Simulation summary

Within vdW-DF2, MgAg₂I₄ (Cmmm) is found to have a lowest zone-center optical phonon frequency (negative if imaginary) of 37.84 cm⁻¹.

omega-phase Ti was studied in GGA-PBEsol, where its elastic constant C13 equals 59.52 GPa, its elastic constant C33 equals 263.0 GPa, its elastic constant C44 equals 56.48 GPa, its ν_H equals 0.276, its longitudinal wave velocity of the polycrystalline aggregate equals 6.557 km/s and its aggregate shear-wave velocity V_S equals 3.649 km/s. When it is measured, the C13 is 60.8 GPa (300 K, measured polycrystal stiffness), the C33 is 228.4 GPa (300 K, measured polycrystal stiffness) and the C44 is 70.5 GPa (300 K, measured polycrystal stiffness). When Ti (P63/mmc) is measured, the Poisson's ratio is 0.34 (>99% pure), the longitudinal speed of sound is 6070 m/s (298 K) and the transverse speed of sound is 3.12 km/s (at room temperature).